With r2SCAN+rVV10, we obtain for (C3H6O)(Br2) in C2/c, no. 15 a mean Bader charge (C) of 0.29 e, a mean Bader charge (H) of 0.07 e, a mean Bader charge (O) of -1.16 e and a mean Bader charge (Br) of -0.04 e.

With HSE06 hybrid DFT, we obtain for MoYN3 in Cmcm, no. 63 a theoretical least direct gap of 1.79 eV and a theoretical band gap with spin-orbit coupling of 1.52 eV.

Calculations on BaGeSe3 in P21/c with r2SCAN+rVV10 shifted to the HSE06 gap yield a refractive index at long wavelengths of 2.51, an electronic permittivity of 6.32, a refractive index at 589 nm of 2.74, a birefringence at long wavelengths of 0.247, a birefringence at 589 nm of 0.365 and an onset of direct absorption at 1 per μm of 2.72 eV.

Calculations on Ag5RbS3 in P-62c, no. 190 with r2SCAN shifted to the HSE06 gap yield a theoretical onset above band gap of 0.74 eV, an onset of direct absorption at 10 per μm of 2.71 eV, a direct absorption at 589 nm of 2.1 per μm and an efficiency of an ideal solar cell 0.5 μm thick by direct absorption of 12.8 %.

With r2SCAN meta-GGA, we obtain for YLa2S3 in I4/mmm, no. 139 an interband ε2 (3 eV) of 2.0 and an interband ε2 (5 eV) of 4.3.

With r2SCAN+rVV10, we obtain for CdHClF2 in P21/m, no. 11 an electron mass (at 2° from a) of 0.32 m_e, an electron mass (at 2° from the normal to the ab plane) of 0.37 m_e and an electron mass (along b) of 0.38 m_e.

With r2SCAN+rVV10, we obtain for Cs2SnBr2F4 in I4/mmm a mean Bader charge (Cs) of 0.90 e, a mean Bader charge (Sn) of 2.50 e, a mean Bader charge (Br) of -0.58 e and a mean Bader charge (F) of -0.78 e.

Calculations on AlFeNb in Imma, no. 74 with r2SCAN meta-GGA yield an elastic constant (C11) of 355 GPa, an elastic constant (C12) of 78.1 GPa, an elastic constant (C13) of 80.4 GPa, an elastic constant (C22) of 310 GPa, an elastic constant (C23) of 98.9 GPa and an elastic constant (C33) of 284 GPa.

Calculations on Ir2PdAl8 in Immm with r2SCAN meta-GGA yield a colour CIELAB (L*) of 79, a colour CIELAB (a*) of 0.00, a colour CIELAB (b*) of 5 and a colour CIELAB (C*) of 5.

With r2SCAN meta-GGA, we obtain for Au5MgTe in P4/mmm, no. 123 a reflectance (450 nm) of 57 %, a reflectance (550 nm) of 61 %, a reflectance (633 nm) of 64 % and a reflectance (650 nm) of 66 %.

Calculations on ZnP4 in P41212, no. 92 with HSE06 hybrid DFT yield a theoretical band gap of 1.55 eV.

Calculations on rhombohedral In2ZnS4 in R3m, no. 160 with HSE06 hybrid DFT yield a theoretical least direct gap of 1.10 eV and a theoretical band gap with spin-orbit coupling of 1.09 eV. As measured, it has a band gap of 2.99 eV (single crystal, 91 K, optical absorption) and a band gap of 2.86 eV (300 K, direct, allowed, optical).

With r2SCAN meta-GGA, we obtain for PaCu2Ba2S5 in C2/m, no. 12 an energy above hull of 0.0 meV/atom, a cohesive energy of 5.03 eV/atom, a density of 5.64 g/cm³ and a formation energy with spin-orbit coupling of -1.726 eV/atom.

Calculations on Ir3ZrY2 in P-3m1, no. 164 with r2SCAN meta-GGA yield a states at the Fermi level of 0.56 per eV per atom.

With HSE06 hybrid DFT, we obtain for PdKH2Cl8 in P-1, no. 2 a theoretical band gap of 1.60 eV.

Calculations on UGaBr5 in C2/c, no. 15 with r2SCAN+U yield an electron mass (at 19° from the normal to the bc plane) of 32 m_e.

With r2SCAN+U, we obtain for paraelectric hexagonal MnYO3 in P63/mmc, no. 194 a bulk over shear modulus of 2.19, a longitudinal sound speed of 7.35 km/s, a transverse sound speed of 3.92 km/s, a mean sound speed of 4.38 km/s, a Debye temperature of 561 K and a minimum lattice thermal conductivity of 1.6 W/(m K).

Calculations on Li4GeS4 in Pnma with r2SCAN shifted to the HSE06 gap yield a refractive index at long wavelengths of 2.06, an electronic permittivity of 4.25, a refractive index at 589 nm of 2.13, a birefringence at long wavelengths of 0.058, a birefringence at 589 nm of 0.070 and a Abbe number of 22.

With r2SCAN meta-GGA, we obtain for ZnCoMn2 in P4mm, no. 99 a volume of 13.0 Å³/atom.

Calculations on VAlO3 in P-1, no. 2 with r2SCAN+U yield a mean Bader basin volume (Al) of 3.2 Å³, a mean Bader basin volume (V) of 7.8 Å³ and a mean Bader basin volume (O) of 11.9 Å³.

Calculations on VTiS3 in R-3, no. 148 with r2SCAN meta-GGA yield a nearest neighbours (Ti–S) of 2.42 Å and a nearest neighbours (V–S) of 2.44 Å.

With r2SCAN+U, we obtain for Mn3NbP6O24 in R3, no. 146 a formation energy of -2.27 eV/atom.

Calculations on Au2Pd5Te in I4/mmm, no. 139 with r2SCAN meta-GGA yield an absorption of a small sphere in water (400 to 700 nm) of 18 μm²/μm³ and an absorption of a small sphere in water (700 to 1350 nm) of 4.3 μm²/μm³.

Calculations on Sc3Pt2Ga4 in C2/m with r2SCAN meta-GGA yield a volume of 17.2 Å³/atom.

With r2SCAN meta-GGA, we obtain for SrCuP2O7 in P21/c a bulk over shear modulus of 1.86, a longitudinal sound speed of 5.66 km/s, a transverse sound speed of 3.16 km/s, a mean sound speed of 3.52 km/s, a Debye temperature of 453 K and a minimum lattice thermal conductivity of 1.2 W/(m K).

Calculations on Sn3V4Zr2C3 in C2/c, no. 15 with r2SCAN meta-GGA yield a plasma frequency of 1.92 eV, a rms Fermi velocity of 1.98 ×10⁵ m/s, a resistivity times mean free path of 29.3 ×10⁻¹⁶ Ω m², a lowest plasma frequency of 1.06 eV, a highest plasma frequency of 2.26 eV and a resistivity times mean free path along best axis of 21.7 ×10⁻¹⁶ Ω m².

Calculations on InAu3Ba2 in Fmmm, no. 69 with r2SCAN meta-GGA yield a nearest neighbours (Au–In) of 2.77 Å and a nearest neighbours (Ba–Au) of 3.49 Å.

Calculations on ScCrRh14 in P4/mmm with r2SCAN meta-GGA yield a magnetic moment of 0.00 μB/atom.

With r2SCAN+U, we obtain for NpAc6O12 in R-3, no. 148 a magnetic moment of 0.05 μB/atom.

With r2SCAN meta-GGA, we obtain for NbTaCAs in P63mc, no. 186 a states at the Fermi level of 0.31 per eV per atom.

Calculations on Ac2PbCaO6 in P21/c, no. 14 with r2SCAN meta-GGA yield a distance to the next valence band of 0.08 eV.

Calculations on GaRh2Sr2 in C2/c, no. 15 with r2SCAN meta-GGA yield a unscreened plasma energy of free electrons of 2.95 eV, a least unscreened plasma energy over polarisations of 2.70 eV, a lowest plasmon of 10.18 eV, a sunlight absorbed by an opaque piece of 48 %, a daylight through a 10 nm film of 27 % and a width of hyperbolic range of 0.00 eV.